Simulation summary

When Bi2SnZn (space group R3m, No. 160) is calculated with DFT-PBEsol, the N(E) within ~0.2 eV of EF is 0.158 states/eV per atom and the mean Fermi velocity ⟨vF⟩ is 6.149 10⁵ m/s.
When C5Si4Zr (space group R3m, No. 160) is calculated with DFT-PBE, the mean atomic volume is 12 A^3/atom.
We ran HSE03 on a sheet of GaS (on the lattice of GaSe) and found that its computed direct band gap is 2.118 eV.
When SrO2 (strontium peroxide) (space group Cmcm, No. 63) is calculated with DFT (LDA) (remark: doubtful: it includes the strain energy of another functional's geometry), the energy per atom referenced to the I4/mmm structure is 56.83 meV atom⁻¹.
When Ge9Si2Sn (space group Cm, No. 8) (under uniaxial strain of +4.5% in the [010] direction, other dimensions fixed) is calculated with PET-OMat-S (machine-learned potential), the energy relative to the unstrained structure is 16.10 meV atom⁻¹ and the axial stress under uniaxial loading (tensile positive) is 4.599 GPa.
We ran PET-MAD-S 1.6 (machine-learned potential) on As2Ga2InP4Sb3 (space group P1, No. 1) (remark: without LO-TO splitting) and found that its highest phonon wavenumber at q = 0 (without LO–TO splitting) is 362 1/cm.
We ran DFT-PBE on P4TlY3Zn (space group P-43m, No. 215) (remark: without LO-TO splitting) and found that its highest phonon wavenumber at q = 0 (without LO–TO splitting) is 297 1/cm.
We ran DFT-PBEsol on ZrSiO4 (space group I41/amd) (+1.5% uniaxial strain along [001], other dimensions held) and found that its energy relative to the unstrained structure is 3.159 meV atom⁻¹ and its axial stress under uniaxial loading (tensile positive) is 6.593 GPa.
When WSeS (tungsten sulfoselenide) (space group Cm, No. 8) ((001) biaxial strain, ε∥ = +2%, ε⊥ = 0) is calculated with HSE06@PBE, the computed direct band gap is 1.332 eV. Experimentally, WSeS (alloy, P63/mmc) has an optical gap of 1.77 eV (1 layer, micro-photoluminescence peak).
When CoSbS (cobalt antimony sulfide) (space group P213, No. 198) (under uniaxial strain of -1.5% in the [001] direction, other dimensions fixed) is calculated with DFT-PBE (remark: doubtful), the hole eff. mass (directional harmonic avg.) is 0.498 m_0.
When layered alpha-lithium aluminate is calculated with DFT (LDA), the E_form is -3.0 eV/atom. As measured, LiAlO2 (γ, P41212) has a formation enthalpy of -3.0799 eV/atom (298.15 K, solution calorimetry).
We ran DFT-PBE on CoFe7 (space group P2/m, No. 10) ((100) biaxial strain, ε∥ = +1.6%, ε⊥ = 0) and found that its average nearest-neighbor distance is 2.462 Å, its shortest bond length from Co to its first coordination sphere is 2.462 Å and its d_max from Co to its first coordination shell is 2.489 Å.